rock-salt InP (space group Fm-3m), -0.75% uniaxial strain along [111]
functional: HSE
V/N: 20.5 A^3/atom
experiment: unstrained InP (F-43m): volume 25.27 Å³/atom (diffraction)

chalcopyrite zinc silicon diphosphide, -2% [110] uniaxial strain
functional: GGA-PBEsol
V/N: 18.5 A^3/atom

tetragonal ordered Ge0.75Si0.25 (space group #115), under 4 GPa pressure
functional: r²SCAN
V/N: 21.0 A^3/atom

cubic Pd7Hg intermetallic (space group #225)
functional: GFN1-xTB (tight binding)
V/N: 15.7 A^3/atom

rhombohedral Sc2RhZn3 intermetallic (space group #166)
functional: PET-OMat-S (machine-learned potential)
V/N: 16.7 A^3/atom

antifluorite dilithium oxide, +1% [001] uniaxial strain
functional: PET-MAD-S 1.6 (machine-learned potential)
V/N: 8.0 A^3/atom
experiment: unstrained Li2O (Fm-3m): volume 8.19 Å³/atom (diffraction)

cubic Mg2LaAg intermetallic (space group #216)
functional: optB86b-vdW
V/N: 24.1 A^3/atom

monoclinic Sb2Se2Te (space group #12)
functional: rVV10
V/N: 30.1 A^3/atom
experiment: Sb2Se2Te (R3m): volume 28.79 Å³/atom (diffraction)

monoclinic ZrMoTi2Si4 (zirconium molybdenum titanium silicide) (space group #6)
functional: r2SCAN+SOC
V/N: 15.3 A^3/atom

orthorhombic ZrTa2C (zirconium tantalum carbide) (space group #65), biaxial ε∥ = +1%, (001) plane
functional: HSE
V/N: 16.5 A^3/atom

InGa4N2As3 (space group R3m)
functional: optPBE-vdW
V/N: 20.0 A^3/atom

trigonal dititanium carbide (space group #164)
functional: GGA-PBEsol
V/N: 12.9 A^3/atom

orthorhombic ZrPd2Au intermetallic (space group #69)
functional: r²SCAN
V/N: 16.7 A^3/atom

rhombohedral AlSiS (space group #166)
functional: r2SCAN+rVV10
V/N: 21.4 A^3/atom

YPd2Zn (space group Fm-3m)
functional: BLYP
V/N: 19.2 A^3/atom

KCuC2 (space group C2/m)
functional: GGA-PBEsol
remark: doubtful: it relaxed to a cell whose proportions differ from the given one's by over 8%
V/N: 21.9 A^3/atom
experiment: KCuC2 (P42/mmc): volume 22.92 Å³/atom (diffraction)

tetragonal HfNb2O4 (hafnium niobium oxide) (space group #141)
functional: GGA-PBEsol
V/N: 10.9 A^3/atom

trigonal RbScGeBr6 (space group #149)
functional: vdW-DF-cx
V/N: 35.1 A^3/atom

monoclinic BeCd2Se3 (beryllium cadmium selenide) (space group #9)
functional: LDA
V/N: 23.0 A^3/atom

Cd2PbSSeTe (space group I4mm)
functional: revTPSS
V/N: 25.6 A^3/atom

orthorhombic CaPbHf2O6 (calcium lead hafnium oxide) (space group #44)
functional: GGA-PBEsol
V/N: 13.2 A^3/atom

rhombohedral ordered Sn0.5Ge2.5C (space group #160), biaxial ε∥ = +0.75%, (0001) plane
functional: GGA-PBEsol
V/N: 18.8 A^3/atom

tetragonal K2CdO2 (potassium cadmium oxide) (space group #139)
functional: r²SCAN
V/N: 21.3 A^3/atom
experiment: K2CdO2 (Pbcn): volume 19.20 Å³/atom (diffraction)

Ni8AgAu (space group P2/m)
functional: HSE
remark: doubtful: the cell isn't fully relaxed
V/N: 12.8 A^3/atom